ZnBeTe2 (space group P-4m2) | HSE06 hybrid DFT | calculated least direct gap: 2.82 eV
tavorite-type LiMnPO4F | r2SCAN+U | calculated least direct gap: 1.55 eV
Bi4As2Te3 (space group No. 164) | HSE06+D3 | calculated least direct gap: 0.20 eV | calculated band gap with spin-orbit coupling: 0.00 eV | density: 8.70 g/cm³ | energy above competing phases: 23 meV/atom
Zr6MnLi2Cl15 (space group No. 139) | HSE06 hybrid DFT | calculated least direct gap: 2.01 eV | calculated band gap with spin-orbit coupling: 1.93 eV
NaGeTaO5 (space group No. 15) | HSE06 hybrid DFT | calculated least direct gap: 5.25 eV | calculated band gap with spin-orbit coupling: 5.20 eV | density: 5.69 g/cm³ | energy above competing phases: -25 meV/atom
SrLi2SiS4 (space group No. 121) | HSE06 hybrid DFT | calculated least direct gap: 3.78 eV | calculated band gap with spin-orbit coupling: 3.78 eV [observed: band gap 3.94 eV (powder, 295 K, diffuse reflectance)]
MgC20N2F28 (space group No. 2) | HSE06 hybrid DFT | calculated least direct gap: 5.09 eV
TeSe4 (space group No. 9) | HSE06 hybrid DFT | calculated least direct gap: 1.31 eV [observed: Te0.2Se0.8 (alloy, P3121): band gap 1.53 eV (film, transmittance and reflectance)]